Simulation summary

When RuNi2Si6 (space group P-3m1) is calculated with r2SCAN, the density ρ is 5.261 g/cm3, the average distance from each atom to its closest neighbor is 2.345 angstrom, the lattice parameter a is 3.842 angstrom, the cell parameter along the c axis is 9.556 angstrom and the average of the 8 shortest interatomic distances from the Ni site is 2.345 angstrom. When Al6TaTi (space group Cmmm) (-3% isotropic strain within the (001) plane) is calculated with PW91, the electronic density of states near the Fermi level (within about 0.2 eV) is 0.299 states/eV per atom. When ZnTeO4 (space group Pnma) is calculated with MACE-MPA-0 (machine-learned potential), the compression modulus is 48 GPa. We ran PBEsol on Sc2InGaO6 (space group R3) (-2% uniaxial strain along [0001]) and found that its hole effective mass mh* harmonically averaged over directions is 1.450 mₑ, its strain energy is 2.931 meV/atom and its uniaxial stress (+ tensile, − compressive) is -3.801 GPa. We ran PBEsol on BiLa2FeO6 (space group R-3) (under uniaxial strain of +1.6% in the [1-100] direction) and found that its largest local spin magnetic moment μ_spin is 3.731 μ_B, its strain energy is 1.556 meV/atom and its uniaxial stress (+ tensile, − compressive) is 2.208 GPa. We ran PBEsol on NiPtCo2 (space group C2/m) (+3.6% isotropic strain within the (001) plane) and found that its electronic density of states near the Fermi level (within about 0.2 eV) is 1.204 states/eV per atom, its Fermi-surface average of vF is 2.868 10⁵ m/s, its spin polarization P close to the Fermi level is -67.84 %, its largest local spin magnetic moment μ_spin is 1.809 μ_B and its mean in-plane stress σ∥ (positive = tensile) is 10.48 GPa. We ran WC+SOC on SnWTe4 (space group P3m1) (P = 4.5 GPa) (remark: doubtful: the result may have an error that comes from the set-up or the analysis) and found that its electronic density of states near the Fermi level (within about 0.2 eV) is 0.601 states/eV per atom. When SnGe5N8 (space group R-3m) is calculated with PBE, the lattice parameter a is 5.967 angstrom, the cell parameter along the c axis is 14.76 angstrom, the density ρ is 6.502 g/cm3, the average distance from each atom to its closest neighbor is 1.966 angstrom, the minimum distance from Ge to its nearest neighbors is 1.913 angstrom and the longest Ge–X distance (X = first-shell neighbor) is 2.055 angstrom. When TaPF (space group P3m1) is calculated with PBE+D3(BJ), the electronic density of states near the Fermi level (within about 0.2 eV) is 0.636 states/eV per atom and the Fermi-surface average of vF is 3.798 10⁵ m/s. When VZrC2 (space group C2/m) (under uniaxial strain of +0.8% in the [100] direction) is calculated with r2SCAN, the longest C–X distance (X = first-shell neighbor) is 2.337 angstrom and the strain averaged over the two transverse directions is -0.250 %. When B2 LiAg is calculated with optB86b-vdW (remark: without LO-TO splitting), the top zone-centre optical mode is 328 cm-1. We ran PBEsol on Hf2N (dihafnium nitride) (space group P42/mnm) (remark: doubtful: the cell is unstable against strain in DFT) and found that its c11 is -90.81 GPa, its c12 is 583.4 GPa, its c13 is 111.6 GPa, its c33 is 419.2 GPa and its c44 is 147.1 GPa. We ran PBEsol on zinc blende SiGe (under uniaxial strain of -1% in the [111] direction) and found that its lowest zone-center optical phonon frequency (negative if imaginary) is 411.1 cm-1. When Zn3Eu (space group Fm-3m) (lattice parameters set to EuAu3 values) is calculated with PBEsol (remark: doubtful), the electronic density of states near the Fermi level (within about 0.2 eV) is 0.884 states/eV per atom and the spin polarization P close to the Fermi level is 57.48 %. We ran PBEsol on Ag3Fe3Se4 (space group Cm) and found that its formation energy per atom is 0.09 eV per atom. We ran MACE-MPA-0 (machine-learned potential) on Na4GeO3 (space group Cc) and found that its isotropic shear modulus μ (Hill approximation) is 21.06 GPa, its E_VRH is 53.66 GPa, its Hill-averaged Poisson ratio is 0.274, its polycrystalline longitudinal elastic wave velocity vl is 4.946 km s⁻¹, its polycrystalline shear wave velocity is 2.760 km s⁻¹ and its θD from the mean sound velocity is 363.4 K. When Ba3Al2In2 (space group Immm) is calculated with vdW-DF-C09, the θD from the mean sound velocity is 157.7 K. We ran PET-OMAD-S (machine-learned potential) on NbTiCSi (space group R3m) and found that its compression modulus is 172 GPa. We ran PBEsol on TlSbO3 (space group R-3) and found that its V/N is 17.8 Å³ per atom. As measured, TlSbO3 (P6322) has a volume of 17.40 Å³/atom (diffraction). We ran PBEsol on HfSi (space group Cmmm) and found that its lowest zone-center optical phonon frequency (negative if imaginary) is 97.17 cm-1. We ran r2SCAN on MoTi3N2 (space group Imm2) (-1% isotropic strain within the (100) plane) (remark: doubtful: the average over energy may be far from the value at the Fermi level itself, and can even change the other way) and found that its electronic density of states near the Fermi level (within about 0.2 eV) is 0.622 states/eV per atom. We ran LDA on Sc2HfMg (space group Pmm2) (P = 8 GPa) and found that its electronic density of states near the Fermi level (within about 0.2 eV) is 1.257 states/eV per atom. We ran PBEsol on fergusonite lutetium tantalate (space group C2/c) and found that its computed Eg (direct) is 4.113 eV. When beta-iron tetraphosphide (-1.5% isotropic strain within the (001) plane) is calculated with PBEsol, the longest Fe–X distance (X = first-shell neighbor) is 2.292 angstrom and the ε⊥ (normal to the (001) plane) is 0.459 %.